Simulation summary

We ran MACE-MPA-0 (machine-learned potential) on Ag6Cu6Sn3Sb in Pmm2, No. 25 and found that its mean atomic volume is 17.2 Å³ per atom.
When Al5NP2As2 in R3m is calculated with PET-OMAD-S (machine-learned potential) (remark: without LO-TO splitting), the ω_max(Γ) is 683 cm⁻¹.
When Sc2YInN4 in Pmm2, No. 25 is calculated with PW91, the mean atomic volume is 12.7 Å³ per atom.
When B3N2P in Imm2, No. 44 is calculated with MACE-MPA-0 (machine-learned potential), the mean atomic volume is 8.1 Å³ per atom.
We ran GW (G₀W₀@PBE) on Li2TaNbO6 in R3 and found that its calculated E_g^dir is 5.055 eV.
When MoCrSi2 in P21 (-1.6% biaxial strain in the (001) plane) is calculated with revPBE (remark: doubtful), the largest local spin magnetic moment μ_spin is 0.438 μB.
When AgHg2InSe4 in Cm is calculated with DFT-HSE06 (remark: doubtful: the step to a band edge, which was taken from another method's bands, may not hold here), the calculated bandgap is 0.00 eV.
We ran DFT-r2SCAN on Li2CdGe in P-6m2, No. 187 and found that its average DOS within approximately ±0.2 eV of the Fermi level is 0.459 states/eV per atom and its Fermi-surface average of v_F is 8.203 10⁵ m/s.
We ran rev-vdW-DF2 on AgInClBr in Amm2, No. 38 (-1.5% uniaxial strain along [100], other dimensions held) and found that its calculated E_g^dir is 1.742 eV.
We ran DFT-PBE on Pb5S3Te2 in R-3m, No. 166 (-0.8% biaxial strain in the (0001) plane) and found that its directionally averaged hole effective mass (harmonic mean) is 0.129 mₑ, its strain-induced change in total energy is 0.911 meV per atom and its direction-averaged in-plane stress σ_ip (positive for tension) is -0.601 GPa.
When TaNb6C7 in R-3m, No. 166 is calculated with DFT-PBE, the calculated bandgap is 0.00 eV.
When C15 SrIr2 (-1.2% uniaxial strain along [111]) is calculated with DFT-PBE, the strain-induced change in total energy is 1.448 meV per atom and the uniaxial tensile stress (negative in compression) is -1.968 GPa.
We ran PET-OMat-S (machine-learned potential) on half-Heusler YPtBi (-1.5% biaxial strain in the (111) plane) (remark: without LO-TO splitting) and found that its ω_max(Γ) is 160 cm⁻¹.
We ran PW91 on CrB-type ZrNi (at 10 GPa) and found that its average DOS within approximately ±0.2 eV of the Fermi level is 0.685 states/eV per atom and its Fermi-surface average of v_F is 3.174 10⁵ m/s.
When LiScNi2O4 in P4/nmm, No. 129 is calculated with DFT-r2SCAN, the total magnetic moment per atom is 0.00 Bohr magnetons per atom.
Measurements on NiSi (Pnma) find a volume of 12.10 Å³/atom (diffraction). We ran PET-OMat-S (machine-learned potential) on MnP-type NiSi and found that its mean atomic volume is 12.1 Å³ per atom.